First-principles data

Y$_2$Rh$_3$Cu (R$\bar{3}$m, no. 166) was studied in r2SCAN, where its absorption of a small sphere in water (400 to 700 nm) equals 14 μm²/μm³ and its absorption of a small sphere in water (700 to 1350 nm) equals 4.3 μm²/μm³. silicon phosphide (SiP) (C2/m, no. 12) was studied in r²SCAN+rVV10, where its calculated band gap equals 1.18 eV. In experiments on SiP (Cmc21), the band gap is 1.71 eV.